Calculated properties

Compound & Symmetry & System & Method & Remark & Result & experiment \\
\hline
Al2Y & #191 & under biaxial strain of +2% in the (0001) plane, other dimensions fixed & TPSS & - & density of electronic states g(E) within roughly 0.2 eV on either side of the Fermi level 0.417 states/eV per atom; ⟨vF⟩ 5.716 10⁵ m/s; mean in-plane stress σ∥ (positive = tensile) 3.846 GPa & - \\
YLiTe2 & #156 & - & MS2 & - & electron band mass 0.62 m0 & - \\
wurtzite CdSe & - & -1% equibiaxial strain in (10-10) & hybrid DFT (HSE06) & without LO-TO splitting & ω_max(Γ) 187 cm⁻¹ & - \\
Sc3In2AlN6 & P-3m1 & - & DFT (PBEsol) & - & polarization-averaged long-wavelength refractive index 2.949 & - \\
10H-ZnS & - & -0.75% equibiaxial strain in (11-20) & DFT (r2SCAN) & - & wavenumber of the lowest-lying optical phonon at the Brillouin zone centre (negative if imaginary) 27.56 cm⁻¹; mean electronic dielectric constant ε∞ 5.425; polarization-averaged long-wavelength refractive index 2.329 & unstrained ZnS (F-43m): electronic permittivity = 5.13; unstrained ZnS (cubic): refractive index = 2.368 (wavelength not clearly stated) \\
SnGe4C & #119 & -0.75% equibiaxial strain in (001) & DFT (r2SCAN) & doubtful: the average over energy may be far from the value at the Fermi level itself, and can even change the other way & density of electronic states g(E) within roughly 0.2 eV on either side of the Fermi level 0.170 states/eV per atom & - \\
Ag3Cu5 & #38 & - & MACE-MPA-0 (machine-learned potential) & - & bulk modulus B0 108 GPa & - \\
Bi3Y4La4Sb & #107 & - & r2SCAN+SOC & - & volume 32.4 Å3/atom & - \\
ScKO2 & #194 & - & r2SCAN+D3(BJ)-ATM & - & volume 13.5 Å3/atom & - \\
Cd5PbTe2S4 & #1 & - & DFT (PBEsol) & - & mean Te–neighbor distance (4 nearest neighbors) 2.841 Å & - \\
ZnYPO & #166 & - & rMS-RPBEl & - & computed bandgap energy 1.52 eV & - \\
RhRuTi2 & #225 & - & MS-PBEl & - & density of electronic states g(E) within roughly 0.2 eV on either side of the Fermi level 0.929 states/eV per atom; ⟨vF⟩ 3.294 10⁵ m/s & - \\
CoMn2Ge & #216 & uniaxial [001] strain of -0.75% & CHGNet 0.3.0 (machine-learned potential) & - & wavenumber of the lowest-lying optical phonon at the Brillouin zone centre (negative if imaginary) -44.49 cm⁻¹ & - \\
Hg2Li2PSb & #160 & uniaxial [1-100] strain of -0.5% & DFT (r2SCAN) & - & wavenumber of the lowest-lying optical phonon at the Brillouin zone centre (negative if imaginary) 27.33 cm⁻¹ & - \\
ordered Ga0.75Al0.25As & #38 & - & DFT (PBEsol) & - & volume 22.7 Å3/atom & - \\
CaSnBr4 & C2/m & - & OFR2 & - & electron band mass 0.59 m0 & - \\
Ru2VZr & #123 & - & DFT (PBEsol) & - & density of electronic states g(E) within roughly 0.4 eV on either side of the Fermi level 1.217 states/eV per atom; spin polarization P close to the Fermi level 29.42 %; highest Γ-point phonon frequency of the simulation cell 284.7 cm⁻¹; maximum spin magnetic moment on a single atom 0.604 μB; mixing energy relative to VRu and ZrRu in the Pm-3m structure 109.6 meV per atom & - \\
Bi2SnHg & #122 & - & rSCAN & doubtful: it includes the strain energy of another functional's geometry & heat of formation 0.11 eV/atom & - \\
Al4CuAg & #123 & - & vdW-DF2 & - & density of electronic states g(E) within roughly 0.4 eV on either side of the Fermi level 0.321 states/eV per atom & - \\
Ta3NbN4O4 & P1 & - & MACE-MPA-0 (machine-learned potential) & - & volume 10.9 Å3/atom & - \\
AlW2C & #194 & - & DFT (r2SCAN) & without LO-TO splitting & ω_max(Γ) 691 cm⁻¹ & - \\
BaAgP & P63/mmc & - & hybrid DFT (HSE06) & doubtful: it includes the strain energy of another functional's geometry & heat of formation -0.84 eV/atom & - \\
Li2O & #225 & under uniaxial strain of +4.5% in the [001] direction, other dimensions fixed & r2SCAN+D4 & - & computed minimum direct band gap 5.875 eV & - \\
Al4ZnSb4S & #160 & +2.25% [0001]/[1-100] shear strain & HISS & - & computed minimum direct band gap 1.369 eV; ΔE vs. the undeformed cell 1.272 meV per atom; τ 0.657 GPa & - \\
NaBeAs & P-6m2 & - & HLE16 & doubtful & electron band mass 0.81 m0 & - \\
SrTiO3 & P21/m & +3% uniaxial strain along [001], other dimensions held & HISS & - & computed minimum direct band gap 6.685 eV & unstrained SrTiO3 (cubic perovskite): smallest direct gap = 3.75 eV (298 K, Gamma-Gamma) \\
MoPt3 & P63/mmc & - & DFT (PBEsol) & - & computed bandgap energy 0.00 eV & - \\
anti-CdCl2-type Y2C & - & - & RPA@r2SCAN & - & heat of formation -0.44 eV/atom & - \\
Pt2Mo & #71 & - & PET-MAD-S 1.6 (machine-learned potential) & without LO-TO splitting & ω_max(Γ) 193 cm⁻¹ & - \\
ordered W0.75Mo0.25Ta2 & #71 & P = 4 GPa & DFT (PBEsol) & - & volume 16.6 Å3/atom & - \\
Z-phase CrNbN & - & - & optB88-vdW & - & volume 11.3 Å3/atom & volume = 11.36 Å³/atom (diffraction) \\
Fe2NiZnC & P4/mmm & - & RPA@PBEsol & doubtful: it includes the strain energy of another functional's geometry & mixing energy relative to Fe3ZnC and Ni3ZnC in the Pm-3m structure 7.266 meV per atom & - \\